DFT results

## monoclinic Mo1 W3 (space group No. 10)
PET-MAD-S 1.6 (machine-learned potential) results
volume: 15.9 Å³ per atom

## LaRhSi3 (space group I4mm)
PW91 results
volume: 18.2 Å³ per atom

## orthorhombic Al1 B1 N2 (space group No. 25), at 4 GPa
HSE06@PBE results
calculated smallest direct gap: 3.977 eV

## InGa2AlP4 (space group Amm2), -2% biaxial strain in the (100) plane
GFN1-xTB (tight binding) results
energy relative to the unstrained cell: 7.898 meV/atom
mean in-plane stress, positive in tension: -2.810 GPa

## rhombohedral Al1 In1 N1 Sb1 (space group No. 160)
revPBE+D3 results
remark: doubtful: it includes the strain energy of another functional's geometry
formation energy: 0.02 eV per atom

## hcp silver (space group No. 194), biaxial ε_∥ = +0.75%, (0001) plane
DFT (PBE) results
lowest optical phonon at the zone centre (negative if imaginary): 66.75 cm⁻¹

## Zr3TiS8, sheet
DFT (PBE) results
hole mass (harmonic mean over directions): 0.235 m_e

## zincblende silver bromide, biaxial ε_∥ = +1%, (001) plane
HSE06@PBE results
calculated band gap: 2.39 eV
observed: unstrained AgBr (Fm-3m): band gap 2.68 eV (indirect)

## Pb3NSb (space group Pm-3m)
DFT (r2SCAN) results
lowest optical phonon at the zone centre (negative if imaginary): -248.3 cm⁻¹

## monoclinic S1 Se3 Zn4 (space group No. 8)
DFT (PBEsol) results
formation energy: -0.70 eV per atom

## AlGaO3 (space group R3c), +1% biaxial strain in the (11-20) plane
DFT (PBEsol) results
calculated band gap: 3.74 eV
observed: AlGaO3 (alloy, R-3c): band gap 6.45 eV (film, XPS energy-loss onset)

## orthorhombic Ga1 Ni2 Sb1 (space group No. 31), biaxial ε_∥ = +2.4%, (001) plane
DFT (PBEsol) results
longest distance from Sb to its first shell of neighbours: 2.641 Å
strain normal to the (001) plane: -4.108 %

## tetragonal C2 Pt5 V3 (space group No. 127)
DFT (PBE) results
magnetic moment: 0.01 μB per atom

## monoclinic Ag8 K1 Y1 (space group No. 12), biaxial ε_∥ = -1.5%, (001) plane
MACE-MPA-0 (machine-learned potential) results
volume: 23.0 Å³ per atom

## orthorhombic B2 Co1 Ni3 (space group No. 42)
DFT (PBE) results
longest distance from B to its first shell of neighbours: 2.141 Å

## YAlO3 (space group R-3c)
DFT (PBE) results
hole mass (harmonic mean over directions): 0.943 m_e

## hexagonal Al1 C2 Ta1 (space group No. 186)
PBE0 results
calculated band gap: 2.09 eV

## tetragonal Ag1 Fe1 Ni1 Pb1 (space group No. 99)
PET-OMat-S (machine-learned potential) results
lowest optical phonon at the zone centre (negative if imaginary): 71.21 cm⁻¹

## hexagonal bismuth monoselenide (space group No. 194)
PBE+D3(BJ) results
density: 8.941 g/cm³
mean distance to the nearest neighbour: 3.052 Å
lattice constant a: 3.832 Å
lattice constant c: 8.412 Å
shortest distance from Bi to another atom: 3.052 Å
observed: BiSe (nevskite, P-3m1): density 8.31 g/cm³

## trigonal Mo1 S3 Se1 W1 (space group No. 156), under uniaxial strain of +3% in the [1-100] direction
rev-vdW-DF2 results
volume: 19.2 Å³ per atom

## indium monotelluride, two-dimensional (2D) nanosheet
PET-MAD-S 1.6 (machine-learned potential) results
remark: without LO-TO splitting
highest zone-center phonon: 204 cm⁻¹

## Ga3Al3As5Sb (space group P3m1)
DFT (PBE) results
lattice constant a: 4.106 Å
lattice constant c: 20.32 Å
density: 4.402 g/cm³
mean distance to the nearest neighbour: 2.507 Å

## orthorhombic O5 Rb1 V2 (space group No. 59)
WC results
largest spin moment on one atom: 0.540 μB

## P2 S6 Sn1, two-dimensional (2D) nanosheet, ε_biax = +1% in plane
PBE+D3 results
electron affinity: 5.23 eV